First-principles data

| Crystal | Space group | Method | Calculated direct gap E_g^dir [eV] | lab value |
|---|---|---|---|---|
| lithium magnesium indium fluoride LiMgInF₆ | P312 | r²SCAN | 6.25 | - |
| NbO₂Br | P2₁/m | HSE | 2.82 | - |
| calcium lead bismuth oxide Ca₃Pb₂Bi₂O₁₂ | R3̄ | HSE | 2.75 | - |
| FeOCl-type ZrNCl | - | HSE | 2.89 | ZrNCl (R-3m): smallest direct gap = 3.4 eV (at an unstated temperature, by optical absorption) |
| AcSBr | Pnma | HSE | 3.87 | - |
| BaBe2N2 | I4/mcm | HSE | 2.38 | - |
| BaPd(BO₃)₂ | R3̄ | HSE | 3.49 | - |
| YNbN₂Br₂ | P2/c | HSE | 2.86 | - |
| Li₂P₂S₆ | C2/m | HSE | 3.22 | - |
| potassium platinum sulfide K₂PtS₂ | Immm | HSE | 3.05 | - |
| Ga₄SbAs₃ | P222₁ | HSE | 1.02 | GaAs0.75Sb0.25 (alloy, F-43m): band gap = 1.08 eV (film, 300 K, photoemission) |
| La₃Lu₃Se₇S₂ | P2₁/m | HSE | 2.56 | - |
| scandium aluminum oxide ScAlO₃ | P6₃/mmc | r²SCAN | 5.13 | - |
| beta-GaO(OH) | Pmn2₁ | HSE | 5.21 | GaO(OH) (Pnma): band gap = 5.27 eV (film) |
| NaLiCO3 | C2/m | HSE | 6.83 | - |
| lithium osmium oxide Li₂OsO₅ | I4mm | HSE | 2.75 | - |
| KNa2BN2 | I4/mmm | HSE | 3.49 | - |
| hafnium tin sulfide HfSnS₄ | P3̄m1 | HSE | 2.55 | - |
| GeI₂ | R3̄m | HSE | 2.60 | GeI2 (P-3m1): band gap = 2.59 eV (optical measurement) |
| rubidium calcium hafnium nitride Rb₂CaHf₁₁N₁₆ | P2/m | HSE | 0.91 | - |
| indium iridium vanadium oxide InIrV₂O₈ | C2/m | HSE | 2.65 | - |
| Mg₂SCl₂ | R3̄m | HSE | 5.34 | - |
| LiZnVO4 | R3 | HSE | 5.08 | - |
| wurtzite BeTe | P63mc | HSE | 3.56 | BeTe (zinc blende, F-43m): smallest direct gap = 4.1 eV (300 K, optical reflection) |